{"formula": "Ba2GeTe3", "sg": "P-3m1, trigonal", "case": "on the lattice of Ba2SnTe3", "xc": "r²SCAN", "calculated Eg (direct) [eV]": 1.536}
{"formula": "AuAlSiSe4", "sg": "I-4, tetragonal", "xc": "optB88-vdW", "calculated Eg (direct) [eV]": 1.427}
{"formula": "CuAg3Cd2Ge2S2Te6", "sg": "P1, triclinic", "case": "at 4 GPa", "xc": "HSE", "calculated Eg (direct) [eV]": 1.026}
{"formula": "C", "sg": "C2/m, monoclinic", "xc": "HSE", "calculated Eg (direct) [eV]": 5.961, "experiment": "C (Fd-3m): smallest direct gap = 7.3 eV (ultraviolet reflectance with Kramers-Kronig analysis)"}
{"formula": "CaSnZn2O4 (calcium tin zinc oxide)", "sg": "P2/m, monoclinic", "xc": "HSE", "calculated Eg (direct) [eV]": 1.624}
{"formula": "KHgF3 (potassium mercury fluoride)", "sg": "Pm-3m, cubic", "xc": "LDA", "calculated Eg (direct) [eV]": 3.175}
{"formula": "MgCd4Zn2Te7 (magnesium cadmium zinc telluride)", "sg": "Imm2, orthorhombic", "case": "+2% uniaxial strain along [100], other dimensions held", "xc": "GGA-PBEsol", "calculated Eg (direct) [eV]": 0.801}
{"formula": "ordered LiBa0.5Sr0.25Ca0.25P", "sg": "C2/m, monoclinic", "case": "+1.5% uniaxial strain along [100]", "xc": "HSE", "calculated Eg (direct) [eV]": 1.682, "energy relative to the unstrained structure [meV per atom]": 0.927, "uniaxial stress (+ tensile, − compressive) [GPa]": 0.941}
{"formula": "SiH4", "sg": "I-43m, cubic", "xc": "revPBE0", "calculated Eg (direct) [eV]": 9.233}
{"formula": "hexagonal WO3", "sg": "P6/mmm, hexagonal", "case": "+2% biaxial strain in the (11-20) plane", "xc": "MS-PBEl", "calculated Eg (direct) [eV]": 1.444, "experiment": "unstrained WO3 (P21/c): smallest direct gap = 3.5 eV (direct optical gap, photoelectrochemical)"}
{"formula": "As4N6O", "sg": "Pnnm, orthorhombic", "case": "on the lattice of P4N6O", "xc": "B1WC", "calculated Eg (direct) [eV]": 3.824}
{"formula": "C8H8N2O2", "sg": "C2/c, monoclinic", "case": "at 3 GPa", "xc": "HSE06+D3", "calculated Eg (direct) [eV]": 3.567}
{"formula": "Na5H4F", "sg": "R-3m, rhombohedral", "case": "+1% biaxial strain in the (0001) plane, other dimensions held", "xc": "LDA", "calculated Eg (direct) [eV]": 3.938}
{"formula": "Cu2GeS3", "sg": "Imm2", "case": "+4.5% biaxial strain in the (100) plane", "xc": "HSE", "remark": "doubtful", "calculated Eg (direct) [eV]": 0.762, "experiment": "unstrained Cu2GeS3 (Cc): band gap = 1.59 eV (exciton photoluminescence)"}
{"formula": "CsPdO6Br", "sg": "P312, trigonal", "case": "+2.25% biaxial strain in the (11-20) plane, other dimensions held", "xc": "DD-r2SCANH", "calculated Eg (direct) [eV]": 3.719}
{"formula": "C22H14N2", "sg": "P2_1/c, monoclinic", "case": "at 2 GPa", "xc": "r2SCAN0", "calculated Eg (direct) [eV]": 3.554}